Crystal	Symmetry	System	Method	Remark	Result	experimental value
Cs₂BaThS₄	P2/m, No. 10	S(Th)⁰ center, 32 atoms per supercell	DFT-PBEsol	-	computed largest energy gap near the Fermi level 0.846 eV; computed HOMO-LUMO gap 0.846 eV	-
TiVCrMn	F4̄3m, No. 216	(110) surface, 4.1 Å thick film	DFT-r2SCAN	-	mean nearest-neighbour distance 2.324 Å; film thickness measured between the outermost atomic centers 2.451 Å; closest atom–atom distance 2.257 Å	-
NbPd₁₄Au	P4/mmm, No. 123	V(Pd)⁰ center (site 1 of 5), 32 atoms per supercell	mBEEF	-	DOS within ~0.4 eV of E_F 1.041 states/eV per atom	-
Zr₆TiVN₂	Cm, No. 8	-	DFT-PBEsol	-	formation energy from the elements -0.74 eV atom⁻¹	-
Zn₃Al	P4/mmm, No. 123	-	r2SCAN+D3(BJ)	doubtful	mean carrier speed at the Fermi energy 12.05 10⁵ m/s	-
Y₃ScO₆	Cmc2₁, No. 36	Hf(Sc) center, on 1 of 4 sublattice sites	DFT-r2SCAN	-	substitution energy 1.99 eV	-
WTaAs3	C2/m	-	DFT-PBEsol	-	cell volume per atom 17.7 Å3/atom	-
BaPtSi₃	I4mm, No. 107	(100) surface, 8.8 Å thick film	DFT-r2SCAN	-	E_vac − E_F 3.60 eV	-
LiBaBi	P6₃/mmc, No. 194	-	DFT-HSE06	-	lattice parameter along the a axis 4.997 Å; c lattice constant 9.245 Å; calculated density 5.869 g/cm³; mean nearest-neighbour distance 3.155 Å; closest atom–atom distance 2.885 Å	a = 4.992 Å (single crystal, 200 K, single-crystal X-ray diffraction)
Ta₂NbGa₂	P4/mbm, No. 127	(100) surface, 13.7 Å thick film	r2SCAN+SOC	-	E_vac − E_F 4.39 eV	-
RhZn₂Al₆	P6̄2m, No. 189	-	HSE03	-	DOS within ~0.2 eV of E_F 0.270 states/eV per atom	-
GaAlS₃	Cmc2₁, No. 36	-	HSEsol	-	computed E_gap 3.52 eV	-
Co2FeSi	Fm-3m	Cu substituting for Co, 1 in 16	DFT-r2SCAN	-	DOS within ~0.4 eV of E_F 0.309 states/eV per atom; spin polarization near E_F -9.93 %; total spin magnetic moment of the cell 45.85 μ_B; maximum spin magnetic moment on a single atom 3.127 μ_B	-
Sc3Ir2Cu	P4/mmm	(110) surface, 4.4 Å film	DFT-r2SCAN	-	mean nearest-neighbour distance 2.623 Å; film thickness measured between the outermost atomic centers 2.387 Å; closest atom–atom distance 2.577 Å	-
Ba₅Ga₅Sn	P6̄m2, No. 187	Pb(Sn) center, on 1 of 4 sublattice sites	DFT-r2SCAN	-	substitution energy 0.06 eV	-
Hf2Fe2Ir4Co3NiGa4	Fmm2	-	DFT-PBEsol	-	cell volume per atom 13.4 Å3/atom	-